HSE06 hybrid DFT gives CsMgHF<sub>2</sub> (P4/mmm, tetragonal) a calculated smallest direct band-gap energy E<sub>g</sub>,dir of 6.19 eV. HSE06 hybrid DFT gives RbNbMoO<sub>6</sub> (R3m, rhombohedral) a calculated energy gap of 3.37 eV. r2SCAN meta-GGA predicts that KBiTi<sub>2</sub>O<sub>6</sub> (I4mm, tetragonal) has a theoretical density of 5.61 g cm⁻³ and a cohesion energy of 5.61 eV atom⁻¹. Experimentally, K0.5Bi0.5TiO3 (alloy, tetragonal, P4mm) has a density of 5.77 g/cm³ (ceramic, 298 K, X-ray density, powder XRD Rietveld). HSE06+D3 gives AgAuCl<sub>4</sub> (C2/c, monoclinic) a cell volume per atom of 24.1 Å³/atom. Experiment gives it a volume of 24.88 Å³/atom (diffraction). r2SCAN meta-GGA gives Cs<sub>2</sub>LiPS<sub>4</sub> (Imm2, orthorhombic) a total magnetic moment per atom of 0.00 Bohr magnetons per atom. r2SCAN+rVV10 gives CdZr(BO<sub>3</sub>)<sub>2</sub> (P312, trigonal) a calculated energy gap of 4.58 eV. r2SCAN meta-GGA predicts that Mg<sub>2</sub>RuH<sub>6</sub> (P-3, trigonal) has a scattering efficiency S of the strongest band at Raman shifts from 1800 to 2800 cm⁻¹ of 432.3 10⁻⁹ per cm and steradian. r2SCAN meta-GGA predicts that ScZr3Ni2 (Fmm2) has an E<sub>f</sub> of -0.27 eV atom⁻¹. DFT (PBEsol) predicts that YAl<sub>2</sub>Si<sub>2</sub> (P-3m1, trigonal) has a direction-averaged CLTE (PBEsol, full QHA, T = 300 K) of 10.5 ×10⁻⁶ K⁻¹ and a proportion of the expansion from γ > 0 modes offset by γ < 0 modes at room temperature in PBEsol of 0.0 %. HSE06 hybrid DFT gives CsCuSe (Cmcm, orthorhombic) a calculated smallest direct band-gap energy E<sub>g</sub>,dir of 2.52 eV and a theoretical density of 3.51 g cm⁻³. r2SCAN meta-GGA predicts that ScGa2N3 (Cmc21) has an electron effective mass m* of 0.59 m₀. DFT (PBEsol) gives L12 YPt3 (Pm-3m) an electron-phonon resistivity at 300 K of 14.1 uOhm cm.